CuSiO3 in Pmma, biaxially strained by -1.6% in the (001) plane
functional: PBEsol+D3(BJ)
remark: not the ground state
theoretical band gap: 0.21 eV
expt.: unstrained CuSiO3 (dehydrated dioptase, R-3): band gap = 3.52 eV (powder, 300 K, UV-VIS reflectance)

Ag5Al2 in I4/mmm, under 2.5 GPa pressure
functional: HSE
DOS within ~0.2 eV of EF: 0.203 states/eV per atom

SrAuO2 in C2/m, -1.5% axial strain in the [010] direction
functional: MS-B86bl
strain energy: 1.730 meV/atom
uniaxial stress (tension positive): -2.084 GPa

KVN2 in Fd-3m
functional: PET-OMat-S+D3(BJ) (machine-learned potential)
aggregate compressional wave velocity VP: 7.277 km s⁻¹
transverse elastic wave velocity in the polycrystal: 3.263 km s⁻¹
θD from elastic constants: 421.9 K

Au2CuIn in Fm-3m
functional: PET-MAD-S 1.6 (machine-learned potential)
E_f: -0.09 eV per atom

YCuZnAl2 in I4mm
functional: HSE
DOS within ~0.2 eV of EF: 0.289 states/eV per atom

ZnIn2GeO6 in R3, -0.8% axial strain in the [0001] direction
functional: GW (G0W0@r²SCAN)
theoretical band gap: 3.35 eV

SnCdZnSe3 in Imm2
functional: HLE17
remark: doubtful
hole effective mass (harmonic mean over directions): 1.178 m₀

NbCo in P2/m
functional: SCAN
average volume per atom: 13.8 Å³/atom

Cu3AsSe4 in Pc
functional: r²SCAN
DOS within ~0.4 eV of EF: 0.599 states/eV per atom
energy relative to the ordered I-42m structure: 46.75 meV/atom

C6H6N2O2Te in P-1
functional: HSE06+D3(BJ)
effective mass of electrons: 2.10 m₀

Hf3V2In3 in Immm
functional: GGA-PBEsol
lowest zone-center optical phonon frequency (negative if imaginary): 59.84 cm^-1

Al2Ga2BP5 in R3m, R3m order with 14% unlike pairs
functional: GFN1-xTB (tight binding)
remark: doubtful: it includes the strain energy of another functional's geometry
relative energy vs. the R3m ordering with 43% heteroatomic pairs: 15.02 meV/atom

Cs4ZnCdSb2H2 in Pm, -1% axial strain in the [001] direction
functional: HSE
average volume per atom: 37.9 Å³/atom

413 MAX phase Ti4AlN3, biaxially strained by -1.2% in the (0001) plane
functional: GGA-PBEsol
strain along the (0001) plane normal: 0.728 %

Hf3TiC2O2 in P-3m1
functional: r²SCAN
DOS within ~0.4 eV of EF: 0.257 states/eV per atom

MgGeSe2 in P4/mmm
functional: PET-MAD-S 1.6 (machine-learned potential)
G_Hill: 39.59 GPa
aggregate Young's modulus Y (VRH): 97.98 GPa
C11: 111.6 GPa
C12: 48.21 GPa
C13: 26.97 GPa
C33: 131.8 GPa

SrSbS4 in P-1, +3% biaxial strain in (001), no Poisson relaxation
functional: GGA-PBEsol
theoretical band gap: 0.78 eV

PdPtTi2 in Pm
functional: rMS-RPBEl
theoretical band gap: 0.00 eV

SnSi2 in P6/mmm
functional: GGA-PBEsol
density: 4.964 g/cc
average nearest-neighbour interatomic distance: 2.639 Å
lattice parameter a: 4.178 Å
c: 3.870 Å
shortest interatomic distance involving Sn: 3.092 Å

HfPtVS6 in P-31m
functional: HSE06+D3(BJ)
largest on-site spin moment: 1.407 μB

Ba2SnTe3 in P-3m1
functional: GGA-PBEsol
theoretical min. direct gap: 1.320 eV

MnIr2Al3 in P4/mmm, -3.6% biaxial strain in (110), no Poisson relaxation
functional: MACE-MPA-0 (machine-learned potential)
strain energy: 55.43 meV/atom
⟨σ∥⟩ (tension positive): -21.94 GPa

orthorhombic perovskite MgGeO3
functional: r²SCAN
median energy of optical transitions: 11.37 eV